DFT results

VAu<sub>3</sub> [No. 139], Ag-on-Au substitution (Ag<sub>Au</sub>) (site 1 of 2), 1 of 24 replaced; PBEsol+DMFT; largest lasting moment of a d shell in the paramagnet 3.084 μB; largest instantaneous moment of a d shell 3.306 μB
CdVO<sub>3</sub> [No. 62]; r²SCAN+D3(BJ); net moment 0.20 μB/atom; vs measured: net moment = 0.2 μB/atom (roughly, at 2 K, by SQUID magnetometry, on a polycrystal)
InGa5AlSb7 [Cm], close pair; LDA (remark: doubtful: it includes the strain energy of another functional's geometry); interaction energy of the pair (negative for attraction) -0.021 eV
Mg<sub>3</sub>Cd<sub>4</sub>S<sub>6</sub>Se [No. 8], In-on-Cd substitution (InCd) (site 1 of 4), 1 of 8 replaced; HSE06; computed widest gap near the Fermi level 2.286 eV; computed gap between filled and empty levels 0.000 eV
Mo2ReSe6 [Cm], sheet, 1 layer; HSE06+D3(BJ); computed band gap 0.00 eV
HfNiAl [P-62m], Ag substituting for Ni (6-fold site), 1 in 9; HSE06; density of states within about 0.4 eV of the Fermi level 0.293 states/eV per atom
CdCl<sub>2</sub> [No. 43]; HSE06 (remark: doubtful: it relaxed to a cell whose proportions differ from the given one's by over 8%); computed band gap 4.88 eV; vs measured: CdCl2 (phase not stated): band gap = 6.7 eV (35 K, approximate, onset of interband transition above exciton peak, reflectance)
Ge5Si2C [Pm], P substituting for Ge (site 3 of 5), 1 in 20; r2SCAN; lattice constant a 6.500 Å; lattice constant b 3.825 Å; lattice constant c 6.528 Å; mean distance from the doped site to its 4 nearest neighbours 2.187 Å; change in volume per atom -0.282 %
anti-ReO3 Cu<sub>3</sub>N, As-on-Cu substitution (AsCu), 1 of 24 replaced; PBEsol; substitution energy 2.00 eV
PdPt9Al6 [Cm], close pair; PBEsol; density of states within about 0.4 eV of the Fermi level 0.293 states/eV per atom; interaction energy of the pair (negative for attraction) 0.011 eV
Li2FeSiO4 [Pmn21], Cr substituting for Fe, 1 in 4; r²SCAN+rVV10; net spin moment of the cell 16 μB; largest spin moment on one atom 3.403 μB
Y<sub>2</sub>Sb [No. 139], (100) surface, 4.4 Å thick film; r2SCAN; work function 3.28 eV
Cu<sub>2</sub>TaNb<sub>3</sub>Sb<sub>6</sub> [No. 42]; mBEEF; volume 19.1 Å³/atom
Pt3Al [P4/mbm], Ag substituting for Al, 1 in 8; PET-MAD-S 1.6 (machine-learned potential) (remark: doubtful); substitution energy 3.31 eV
Cd<sub>5</sub>S<sub>2</sub>Se<sub>3</sub> [No. 5], neutral S-on-Se antisite defect (SSe) (site 2 of 2), simulation box of 40 atoms; HSE06; computed widest gap near the Fermi level 1.696 eV; computed gap between filled and empty levels 1.696 eV
NbRu<sub>2</sub>RhAl<sub>2</sub> [No. 99]; r2SCAN; density of states within about 0.4 eV of the Fermi level 0.453 states/eV per atom